Computed values

ordered SrGa0.5Al3.5 [No. 115] / DFT-PBEsol / average volume per atom 21.6 Å³ per atom
B3AlP3Sb [Cm] / DFT-HSE06 / average volume per atom 15.2 Å³ per atom
Mg2HgZnS4 [No. 156] / DFT (LDA) (remark: doubtful: the cell isn't fully relaxed) / average volume per atom 22.0 Å³ per atom
Ga3AlN3P [No. 156] / DFT-PBEsol / average volume per atom 13.2 Å³ per atom
NbPtAl2 [No. 123], uniaxial strain ε = -0.75% along [001] / SevenNet-l3i5 (machine-learned potential) / average volume per atom 15.7 Å³ per atom
Ga3AlP2Sb2 [Cmm2], +3% uniaxial strain along [001] / BLYP / average volume per atom 27.5 Å³ per atom
HfPtPdAu [No. 119] / DFT-PBEsol / average volume per atom 16.3 Å³ per atom
MgAg2SiSSe3 [No. 8] / DFT-HSE06 / average volume per atom 24.4 Å³ per atom
RhCuAl6 [No. 225] / SCAN / average volume per atom 14.4 Å³ per atom
Cr3Si [Pm-3n] / SOGGA / average volume per atom 11.1 Å³ per atom [observed: volume 11.81 Å³/atom (diffraction)]
ZnSeF [No. 5], +2.4% equibiaxial strain in (001) / DFT-PBEsol / average volume per atom 21.6 Å³ per atom
CsRbK2I4 [No. 10] / SevenNet-l3i5 (machine-learned potential) / average volume per atom 51.3 Å³ per atom
CuZnGe [No. 216] / DFT-r2SCAN / average volume per atom 15.5 Å³ per atom
Ni2Cd3 [No. 164] / HSE03 / average volume per atom 17.6 Å³ per atom
KCa2InCl6 [R3] / DFT-r2SCAN / average volume per atom 29.8 Å³ per atom
Cs2SrCdCl6 [No. 225], +0.8% equibiaxial strain in (110) / mBEEF / average volume per atom 33.8 Å³ per atom